First-principles data

Crystal; Symmetry; Functional; Remark; Result; observed
Ta6ZrSiC4; P-6m2, no. 187; MACE-MPA-0 (machine-learned potential); -; elastic stiffness c44 50.24 GPa; -
Ta2W3CN4; I4/mmm; PET-MAD-S 1.6 (machine-learned potential); -; elastic stiffness c44 47.15 GPa; -
Ga2AlNAs2; I-4m2, no. 119; PET-OMAD-S (machine-learned potential); -; "elastic stiffness c44 54.09 GPa; VRH Poisson's ratio 0.294; hardness (Vickers, empirical estimate) 6.378 GPa; longitudinal sound speed in the polycrystalline material 5.399 km/s; vt (polycrystal) 2.915 km/s; Debye characteristic temperature from elastic data 367.0 K"; -
NaAgAs; P63/mmc, no. 194; PET-MAD-S 1.6 (machine-learned potential); -; "elastic stiffness c44 20.09 GPa; VRH Poisson's ratio 0.322; longitudinal sound speed in the polycrystalline material 3.765 km/s; vt (polycrystal) 1.931 km/s; Debye characteristic temperature from elastic data 241.0 K"; -
BP; R-3m, no. 166; GFN1-xTB (tight binding); -; elastic stiffness c44 114.3 GPa; -
Sn3S2Se; P-3m1, no. 164; MACE-MPA-0 (machine-learned potential); -; "elastic stiffness c44 33.18 GPa; VRH Poisson's ratio 0.332; longitudinal sound speed in the polycrystalline material 3.880 km/s; vt (polycrystal) 1.944 km/s; Debye characteristic temperature from elastic data 219.2 K"; -
ordered InGa0.5Al0.5Se3; P-6m2, no. 187; PBEsol+D3(BJ)-ATM; doubtful; "elastic stiffness c44 31.13 GPa; VRH Poisson's ratio 0.374; longitudinal sound speed in the polycrystalline material 4.128 km/s; vt (polycrystal) 1.854 km/s; Debye characteristic temperature from elastic data 216.9 K"; -
ordered GaAs0.5Sb0.5; P3m1, no. 156; DFT-PBE; doubtful; "elastic stiffness c44 26.58 GPa; VRH Poisson's ratio 0.236; hardness (Vickers, empirical estimate) 4.926 GPa; longitudinal sound speed in the polycrystalline material 4.263 km/s; vt (polycrystal) 2.506 km/s; Debye characteristic temperature from elastic data 276.1 K"; -
Ba3ZrSn2O9; P-3m1, no. 164; SevenNet-0+D3(BJ) (machine-learned potential); -; elastic stiffness c44 88.62 GPa; -
fcc Cu; -; DFT-r2SCAN; -; "elastic stiffness c44 89.40 GPa; VRH Poisson's ratio 0.342; longitudinal sound speed in the polycrystalline material 5.064 km/s; vt (polycrystal) 2.483 km/s; Debye characteristic temperature from elastic data 367.9 K"; C44 75 GPa (single crystal, 300 K), Poisson's ratio 0.35 (annealed), longitudinal speed of sound 4.76 km/s (polycrystal, 295 K), transverse speed of sound 2260 m/s, or 2.26 km/s (mean value), Debye temperature 342 K (value at absolute zero)
WZ AlAs; -; GFN1-xTB (tight binding); -; elastic stiffness c44 21.99 GPa; -
W4Ti; R-3m, no. 166; PET-OMat-S (machine-learned potential); -; elastic stiffness c44 92.82 GPa; -
ordered MnSe0.5Te0.5; R3m, no. 160; MACE-MPA-0 (machine-learned potential); not the ground state; "elastic stiffness c44 11.33 GPa; VRH Poisson's ratio 0.336; longitudinal sound speed in the polycrystalline material 3.572 km/s; vt (polycrystal) 1.778 km/s; Debye characteristic temperature from elastic data 192.2 K"; -
In2AlP3; I-4m2, no. 119; PET-OMat-S (machine-learned potential); -; "elastic stiffness c44 47.46 GPa; VRH Poisson's ratio 0.269; hardness (Vickers, empirical estimate) 5.457 GPa; longitudinal sound speed in the polycrystalline material 5.365 km/s; vt (polycrystal) 3.017 km/s; Debye characteristic temperature from elastic data 344.7 K"; -
FePtNi2; R-3m, no. 166; EAM (force field); -; "elastic stiffness c44 50.02 GPa; VRH Poisson's ratio 0.355; longitudinal sound speed in the polycrystalline material 4.251 km/s; vt (polycrystal) 2.013 km/s; Debye characteristic temperature from elastic data 294.9 K"; -
BaSr2Ge3O9; P4/mmm, no. 123; MACE-MPA-0 (machine-learned potential); -; "elastic stiffness c44 142.9 GPa; VRH Poisson's ratio 0.216; longitudinal sound speed in the polycrystalline material 7.008 km/s; vt (polycrystal) 4.219 km/s; Debye characteristic temperature from elastic data 609.7 K"; -